With r2SCAN, we obtain for BaCaO8Ru2 (R-3, No. 148) a cell volume per atom of 15.4 Å3/atom.
Calculations on C6H6S5 (P21/c, No. 14) with r2SCAN+rVV10 yield a cell volume per atom of 12.9 Å3/atom. Experiment gives it a volume of 13.61 Å³/atom (293 K, diffraction).
With r2SCAN, we obtain for BiSn3Sr2Zn4 (P-4m2, No. 115) a cell volume per atom of 25.2 Å3/atom.
Calculations on Ca5Ir2Zn5 (C2/m, No. 12) with r2SCAN yield a cell volume per atom of 23.3 Å3/atom.
Calculations on CsKOS2Si (P-1, No. 2) with r2SCAN+rVV10 yield a cell volume per atom of 26.4 Å3/atom.
With r2SCAN, we obtain for Ag6Au2SSe3 (C2, No. 5) a cell volume per atom of 20.6 Å3/atom.
With r2SCAN+rVV10, we obtain for PdS6I2 (P-1) a cell volume per atom of 25.8 Å3/atom.
With r2SCAN+rVV10, we obtain for CuRb2Te4V (Fddd, No. 70) a cell volume per atom of 34.4 Å3/atom.
Calculations on CuF6Li2Ni (P21/c, No. 14) with r2SCAN+U yield a cell volume per atom of 10.1 Å3/atom.
Calculations on KRbSe3Si (C2/m, No. 12) with r2SCAN+rVV10 yield a cell volume per atom of 31.5 Å3/atom.
Calculations on Ga4Nb3Zr2 (P21/c, No. 14) with r2SCAN yield a cell volume per atom of 17.9 Å3/atom.
With r2SCAN, we obtain for CuMoZr2 (Fm-3m, No. 225) a cell volume per atom of 17.9 Å3/atom.
With r2SCAN, we obtain for Ba2NbO6Ta (Fm-3m, No. 225) a cell volume per atom of 13.8 Å3/atom.
With r2SCAN+rVV10, we obtain for Cl2F4LiV (I4/mmm, No. 139) a cell volume per atom of 16.9 Å3/atom.
Calculations on MgPd2Zn2 (P4/mbm) with r2SCAN yield a cell volume per atom of 15.4 Å3/atom.
With r2SCAN+rVV10, we obtain for Tl4Pm3ErS8 (R-3m) a cell volume per atom of 26.7 Å3/atom.
With r2SCAN+U, we obtain for Na2FeF6 (I4/mmm) a cell volume per atom of 12.4 Å3/atom.
Calculations on CrI8Li5 (Cmmm, No. 65) with r2SCAN+U+rVV10 yield a cell volume per atom of 29.1 Å3/atom.
With r2SCAN, we obtain for CdCu4S8Sn2Zn (P-42m, No. 111) a cell volume per atom of 20.5 Å3/atom.
With r2SCAN+rVV10, we obtain for CaCuTe3Y (P21/m, No. 11) a cell volume per atom of 29.0 Å3/atom.
Calculations on C6H3Cl2OTl (P21/c, No. 14) with r2SCAN+rVV10 yield a cell volume per atom of 14.0 Å3/atom. As measured, C6H3Cl2OTl (P21/c) has a volume of 14.44 Å³/atom (100 K, diffraction).
With r2SCAN+rVV10, we obtain for C9H7N7 (Pc) a cell volume per atom of 9.3 Å3/atom. In the lab, C9H7N7 (Pc) shows a volume of 9.86 Å³/atom (153 K, diffraction).
With r2SCAN+U, we obtain for FeGa4MgO8 (Cm, No. 8) a cell volume per atom of 10.4 Å3/atom.
With r2SCAN+rVV10, we obtain for BrH2I3Pr2 (P3m1, No. 156) a cell volume per atom of 27.9 Å3/atom.